Computed values

Q: What does PW91 give for ordered Ta0.25Nb0.75O2 [P2/m] (remark: doubtful: it includes the strain energy of another functional's geometry)?
A: The formation energy is -2.55 eV per atom.

Q: What does MS2 give for Hf2TaC3 [P-3m1]?
A: The formation energy is -0.90 eV per atom.

In the lab, CdTiO3 (R-3) shows a formation enthalpy of -1231 kJ/mol (298 K, Barin's thermochemical tables).
Q: What does r²SCAN give for orthorhombic CdTiO3 [Pnma] (remark: doubtful: it includes the strain energy of another functional's geometry)?
A: The formation energy is -2.55 eV per atom.

Q: What does DFT-LDA give for Ca2YInSe5 [Cmc21] (remark: doubtful: it includes the strain energy of another functional's geometry)?
A: The formation energy is -1.64 eV per atom.

Q: What does PBE+D3(BJ) give for BiSbPI [P3m1]?
A: The formation energy is -0.09 eV per atom.

Q: What does PBE+U give for RbCoRe2O8 [P-3m1]?
A: The formation energy is -2.04 eV per atom.

Q: What does GGA-PBEsol give for KAg2AsO4 [I-42m]?
A: The formation energy is -1.01 eV per atom.

Q: What does GGA-PBE give for Fe6AgGe4 [R-3m]?
A: The formation energy is -0.02 eV per atom.

Q: What does SCAN give for CuSn2SbF8 [P4mm] (remark: doubtful: it includes the strain energy of another functional's geometry)?
A: The formation energy is -2.03 eV per atom.

Q: What does GGA-PBE give for Zr3V9Ge10 [Cm]?
A: The formation energy is -0.49 eV per atom.

Task: estimate the GGA-PBE result for TiTaNbC3 [I4mm] (remark: doubtful: it includes the strain energy of another functional's geometry).
Answer: formation energy -0.73 eV per atom

Task: estimate the GGA-PBE result for TiVO4 [Pc] (remark: doubtful: it includes the strain energy of another functional's geometry).
Answer: formation energy -2.61 eV per atom

Q: What does SevenNet-0 (machine-learned potential) give for Ag4FCl3 [P4/mmm]?
A: The formation energy is -0.61 eV per atom.

Q: What does DFT-LDA give for Mg4NSbBr2 [I-4m2]?
A: The formation energy is -0.80 eV per atom.

Task: estimate the GGA-PBE result for V4CN3 [Pm-3m].
Answer: formation energy -0.88 eV per atom

Q: What does GGA-PBE give for In2AlAsSb2 [I-4m2] (remark: doubtful: it includes the strain energy of another functional's geometry)?
A: The formation energy is -0.17 eV per atom.

Q: What does PET-OMat-S (machine-learned potential) give for CrTiCN [P4/mmm] (remark: not the ground state)?
A: The formation energy is -0.68 eV per atom.

Q: What does optB88-vdW give for PbZn3Te4 [P3m1]?
A: The formation energy is -0.38 eV per atom.

As measured, AlF3 (R-3c) has a formation enthalpy of -1504 kJ/mol (298 K).
Q: What does PET-MAD-S 1.6 (machine-learned potential) give for cubic AlF3?
A: The formation energy is -3.87 eV per atom.

Q: What does r²SCAN give for La2Rh2Li [P4/mbm]?
A: The formation energy is -0.56 eV per atom.

Experimentally, WS2 (P63/mmc) has a formation enthalpy of -0.896 eV/atom (298 K).
Q: What does PET-MAD-S 1.6 (machine-learned potential) give for 1T-WS2 (remark: doubtful: it includes the strain energy of another functional's geometry)?
A: The formation energy is -0.66 eV per atom.

Task: estimate the GGA-PBE result for ordered Cs0.5Li0.5NbSe3 [R32].
Answer: formation energy -0.72 eV per atom

Task: estimate the WC result for AuAg3 [P-6m2].
Answer: formation energy -0.02 eV per atom

Experimentally, SnO2 (P42/mnm) has a formation enthalpy of -138.8 kcal/mol (rutile).
Task: estimate the WC result for rutile SnO2.
Answer: formation energy -1.70 eV per atom